Calculated properties

r2SCAN predicts that WZrC2 [Pmm2] (uniaxial strain ∥ [001]: -1%) has a cell volume per atom of 12 Å3/atom. PBEsol predicts that B11 AgZr [P4/nmm] has a cell volume per atom of 19 Å3/atom. As measured, it has a volume of 19.85 Å³/atom (diffraction). rev-vdW-DF2 gives h-BN [P63/mmc] (initialized in the P63/mmc phase) a cell volume per atom of 9 Å3/atom. In the lab, it shows a volume of 9.04 Å³/atom (diffraction). rev-vdW-DF2 gives GeSe [P63/mmc] a cell volume per atom of 23 Å3/atom. In experiments on GeSe (Pnma), the volume is 22.91 Å³/atom (diffraction). rev-vdW-DF2 predicts that Ge2STe [Cm] has a cell volume per atom of 25 Å3/atom. PBEsol predicts that Sc3InAlN5 [R3m] (+3% biaxial strain in the (0001) plane) has a cell volume per atom of 11 Å3/atom. PBEsol predicts that Ag6GeCrS8 [Pm] has a cell volume per atom of 21 Å3/atom. PBE predicts that TiZrBa2O6 [Fm-3m] (uniaxial strain ∥ [110]: +1.5%) has a cell volume per atom of 14 Å3/atom. PET-MAD-S 1.6 (machine-learned potential) predicts that 24R-SiC (uniaxial strain ∥ [0001]: +0.75%) has a cell volume per atom of 10 Å3/atom. As measured, unstrained SiC (24-layer polytype, R3m) has a volume of 10.37 Å³/atom (diffraction). LDA gives Na2Ge2Cl3Br3 [P-4m2] a cell volume per atom of 28 Å3/atom. PET-OMat-S (machine-learned potential) gives Al3Ru3Ti2 [P-4m2] (+1.6% biaxial strain parallel to (100)) a cell volume per atom of 15 Å3/atom. rev-vdW-DF2 gives B1 PbSe a cell volume per atom of 29 Å3/atom. In experiments on it, the volume is 28.71 Å³/atom (diffraction).